Calculated properties

Compound & Space group & System & experiment & Theory & Remark & Volume [Å³/atom] \\
\hline
TiGaSi & Cmcm & -0.8% uniaxial strain along [010] & - & HSE & - & 14.8 \\
CaHg & Cmcm & - & - & HSE & - & 29.2 \\
ScIn2N3 & P-3m1 & -1% biaxial strain in the (0001) plane & - & MS2 & - & 12.0 \\
InGaSb2 & P-4m2 & 2 + 2 superlattice & - & SOGGA & - & 31.2 \\
Mg4ZnSSe4 & R3m & - & - & MACE-MPA-0 (machine-learned potential) & - & 25.7 \\
YB2C2 & P4/mbm & - & - & MS-B86bl & - & 10.3 \\
rock-salt scandium monosulphide & Fm-3m & +1.2% uniaxial strain along [110] & unstrained ScS (Fm-3m): volume = 17.23 Å³/atom (diffraction) & r²SCAN-L & - & 17.7 \\
Zn3SSe2 & I-4m2 & +1.6% biaxial strain in the (001) plane & - & Stillinger-Weber (force field) & - & 22.2 \\
Ca2VAsO7 & Cm & - & - & mBEEF & doubtful: the cell isn't fully relaxed & 15.0 \\
trilithium tantalate & I-42m & - & Li3TaO4 (C2/c): volume = 9.43 Å³/atom (293 K, diffraction) & GAM & - & 12.0 \\
Zr2Ir2BiSb & P-4m2 & - & - & SCAN+rVV10 & - & 21.1 \\
Ti4Ru & R-3m & - & - & rev-vdW-DF2 & - & 15.8 \\
hexagonal zinc(II) sulfide & - & - & volume = 19.81 Å³/atom (diffraction) & PET-MAD-S 1.6 (machine-learned potential) & - & 19.6 \\
SrAuO2 & P4/mmm & - & - & SCAN & - & 15.0 \\
NaCaP & P-62m & - & - & LDA & - & 21.3 \\
cadmium silicon diphosphide chalcopyrite & - & +0.5% uniaxial strain along [100] & - & GGA-PBEsol & - & 20.9 \\